formula  space group  method  remark  V/N [A^3/atom]  experiment
V2CdBr6  C2/m  DFT-LDA  not the ground state  24.9  -
Lu3ScGe4  Cm  GGA-PBEsol  -  20.0  -
NiSn6Bi  C2/m  SevenNet-l3i5 (machine-learned potential)  -  29.4  -
Cu6Zn  R-3  r²SCAN  -  11.7  -
BaCuSn2  Cmcm  r²SCAN  -  27.4  -
PtNi3  I4/mmm  GGA-PBEsol  -  11.7  -
ErHCl  R-3m  r2SCAN+D3(BJ)  -  18.0  volume = 17.95 Å³/atom (diffraction)
KAu  Pm-3m  AM05  -  29.4  -
Ba5Ag  P4/mmm  PET-MAD-S 1.6 (machine-learned potential)  -  52.8  -
ZrTiNbSb  I4/mmm  r2SCAN+SOC  -  19.7  -
BaCu2InSeS3  Cm  GGA-PBEsol  -  22.2  -
Hf5ZrC4N2  C2/m  GGA-PBEsol  -  12.0  -
RhCoAl2  P4/mmm  MACE-MPA-0 (machine-learned potential)  -  12.6  -
BaPt  P63/mmc  PET-OMat-S (machine-learned potential)  -  31.6  volume = 30.01 Å³/atom (293 K, diffraction)
Mg2NiS3O  Amm2  DFT-LDA  -  15.5  -
CaNi2In2  I4/mmm  GGA-PBEsol  -  19.3  -